N12 gives SrCaAl2O5 [Cm] an electron effective mass m* of 0.48 m₀.
PBEsol predicts that Y2PbTe4 [No. 12] has an a-axis lattice constant of 16.59 angstrom, a b-axis length of 4.352 angstrom, a unit cell dimension c of 7.522 angstrom, a density of 6.050 g/cm^3, an average distance from each atom to its closest neighbor of 3.048 angstrom and a ∠(a, c) of the conventional cell of 115.2 degrees.
HSE06 predicts that SrMoF6 [C2] has a net magnetization of 0.25 μB/atom.
PBEsol gives a neutral As-on-In antisite (site 2 of 4) in In8As7Sb [R3] (32-atom cell, from the pure elements) a defect formation energy of 0.66 eV.
r2SCAN predicts that Sr2Sc2Ag2Te3Se3 [No. 38] has an average volume per atom of 26.9 Å3/atom.
LDA predicts that Br at the Te position (Br_Te) (site 3 of 6) in BiSb3Te6 [No. 5] (sublattice concentration 1/18) (remark: doubtful: the cells may differ in a second way, such as a distortion that only some of them made, so their differences needn't come from the stated change) has an electronic density of states near the Fermi level (within about 0.4 eV) of 0.540 states/eV per atom.
r2SCAN predicts that the (100) BaPdSiGe2 surface [No. 107] (film thickness 4.5 Å) has a work function φ of 3.53 eV.
PBEsol predicts that Sc2AlN3 [No. 12] has a Voigt–Reuss–Hill shear modulus of 156.9 GPa, an isotropic Young's modulus in the Voigt–Reuss–Hill (VRH) scheme of 381.1 GPa, a Poisson's ratio (Voigt–Reuss–Hill average) of 0.215, a longitudinal sound velocity v_l (polycrystalline) of 10.03 km/s, an isotropic aggregate V_S of 6.043 km/s and a Debye temperature from elastic constants of 916.2 K.
r2SCAN gives the (010) CaPb2Te3 surface [No. 71] (film thickness 6.4 Å) an E_surf of 0.20 J/m^2.
r2SCAN+rVV10 gives neutral antisite Nb on the Ru sublattice (Nb_Ru) in NbRuFePt [No. 47] (32 atoms per supercell) an electronic density of states near the Fermi level (within about 0.4 eV) of 0.628 states/eV per atom, a spin polarization near the Fermi level of -28.57 %, a total spin moment m_s of the cell of 19.88 μ_B and a largest local spin magnetic moment μ_spin of 2.862 μ_B.
rVV10 predicts that a 2D sheet of WMoS2Se2 [No. 10] (3-layer-thick film) (remark: doubtful) has an EA of 4.71 eV.
optPBE-vdW predicts that a neutral Ti monovacancy (V_Ti) (site 1 of 2) in HfTi2NbN4 [No. 99] (32 atoms per supercell) has an electronic density of states near the Fermi level (within about 0.4 eV) of 0.399 states/eV per atom.
HSE06 predicts that In substituting for Sn in K2TiSnO6 [P4mm] (1 in 4) has an energy of substitution of 2.35 eV.
HSE06 gives the (010) MgMnBi2S4Br2 surface [No. 12] (film thickness 7.8 Å) (remark: not the ground state) a calculated E_gap of 2.64 eV.
r2SCAN predicts that the (11-20) Hf4C2SiGe surface [No. 187] (film thickness 4.9 Å) has an electronic density of states near the Fermi level (within about 0.2 eV) of 0.685 states/eV per atom.
GAM gives Sc at the Zr position (Sc_Zr) in ZrGe2N4 [No. 9] (sublattice concentration 1/4) a total spin moment m_s of the cell of 0.999 μ_B and a largest local spin magnetic moment μ_spin of 0.480 μ_B.
HSE06 gives K6Cd6OCl17 [No. 5] (remark: doubtful) a calculated largest energy gap near the Fermi level of 2.803 eV.
LDA predicts that the (100) CdSnWO6 surface [No. 102] (film thickness 9.7 Å) has an EA of 5.57 eV.
PBEsol predicts that a neutral Te monovacancy (V_Te) (next to 1 Ga and 5 In) in In2GaTe2Se [No. 107] (30-atom simulation cell, with respect to the elemental phases) has a defect formation energy of 1.03 eV.
HSE06 gives tetragonal AISe a calculated largest energy gap near the Fermi level of 0.921 eV and a calculated occupied-unoccupied gap of 0.921 eV. In the lab, AgInSe2 (I-42d) shows a band gap of 1.23 eV (chalcopyrite, 100 K, optical absorption).
PBEsol gives LaLu7Si8O28 [No. 1] an average volume per atom of 11.9 Å3/atom.
EV93 gives a (0001)-oriented film of Rh (elemental rhodium) (about 13 Å thick, with nickel in place of the outermost rhodium) a work function φ of 4.11 eV.
r2SCAN gives a neutral Y monovacancy (V_Y) in Mg3Y3PdAuCu [No. 143] (27 atoms per supercell) (remark: doubtful: the average over energy may be far from the value at the Fermi level itself, and can even change the other way) an electronic density of states near the Fermi level (within about 0.4 eV) of 0.709 states/eV per atom.
r2SCAN predicts that the neutral Sr self-interstitial (Sr_i) in SrAg3Se3 [No. 148] (28 atoms per supercell) has an electronic density of states near the Fermi level (within about 0.4 eV) of 0.458 states/eV per atom.